Simulation summary

Calculations on NbFeLi2O6 (#146) with GGA-PBE yield a formation enthalpy of -1.93 eV atom⁻¹.

Calculations on AlCa2SbO6 (#14) with r²SCAN yield a formation enthalpy of -2.80 eV atom⁻¹.

With r²SCAN, we obtain for TiZnLi2O4 (#4) a formation enthalpy of -2.53 eV atom⁻¹.

Calculations on LiNbO3-type LiOsO3 (R3c) with r²SCAN yield a formation enthalpy of -1.52 eV atom⁻¹.

With r2SCAN+U+rVV10, we obtain for CoY6I11 (#2) a formation enthalpy of -1.31 eV atom⁻¹.

Calculations on MnWP (#62) with r²SCAN yield a formation enthalpy of -0.31 eV atom⁻¹.

Calculations on NaYb3TaO6 (R-3c) (no spin) with r2SCANh yield a formation enthalpy of -3.05 eV atom⁻¹.

With r²SCAN, we obtain for IrLiS2 (#164) a formation enthalpy of -0.89 eV atom⁻¹.

With r²SCAN, we obtain for Co2YBaO5 (#51) a formation enthalpy of -2.36 eV atom⁻¹. Experiment gives Co2YBaO5 (P4/mmm) a formation enthalpy of -2044 kJ/mol, or -2.354 eV per atom (with 5.018 oxygen atoms per formula unit, at 298 K, by solution calorimetry).

Calculations on CsMn3CuAs3 (Pmm2) with r²SCAN yield a formation enthalpy of -0.47 eV atom⁻¹.

With r2SCANh, we obtain for ordered Cd0.75Zn0.25S (#215) a formation enthalpy of -0.88 eV atom⁻¹.

Calculations on Ru2SrGe2 (#129) with r²SCAN yield a formation enthalpy of -0.40 eV atom⁻¹.

With r2SCAN+rVV10, we obtain for BaTl3Cl5 (#19) a formation enthalpy of -1.80 eV atom⁻¹.

With r2SCAN+D4, we obtain for Sb2O3 (#45) a formation enthalpy of -1.41 eV atom⁻¹. When Sb4O6 (phase not stated) is measured, the formation enthalpy is -1441 kJ/mol (298.15 K).

Calculations on rhombohedral perovskite RbGeBr3 with GGA-PBE yield a formation enthalpy of -1.09 eV atom⁻¹.

Calculations on Cs2Si2O3S2 (#36) with r2SCAN+rVV10 yield a formation enthalpy of -2.26 eV atom⁻¹.

Calculations on CuFeSiO4 (I-4) with r2SCAN+rVV10 yield a formation enthalpy of -1.90 eV atom⁻¹.

With r²SCAN, we obtain for Na2SnF6 (P42/mnm) a formation enthalpy of -2.94 eV atom⁻¹.

Calculations on CeCu2Al7 (Amm2) with GGA-PBE yield a formation enthalpy of -0.23 eV atom⁻¹.

With r2SCAN+U+rVV10, we obtain for V2Rb2HCl5 (#38) a formation enthalpy of -1.65 eV atom⁻¹.

Calculations on MnNaF3 (#1) with HSE yield a formation enthalpy of -2.88 eV atom⁻¹.

With r²SCAN, we obtain for dolomite-type MgSnB2O6 a formation enthalpy of -2.52 eV atom⁻¹.

With r²SCAN, we obtain for ScTiGe (P4/nmm) a formation enthalpy of -0.80 eV atom⁻¹.

With HSE, we obtain for ZnMg2N2 (#156) a formation enthalpy of -0.45 eV atom⁻¹.